Calculated properties

Within PBEsol, ZrCuSn2 in P4/nmm is found to have an a-axis length of 4.134 Å, a c lattice constant of 9.148 Å, a ρ_calc of 8.332 g/cm³ and a ⟨dNN⟩ of 2.786 Å. Experiment gives it a = 4.135 Å.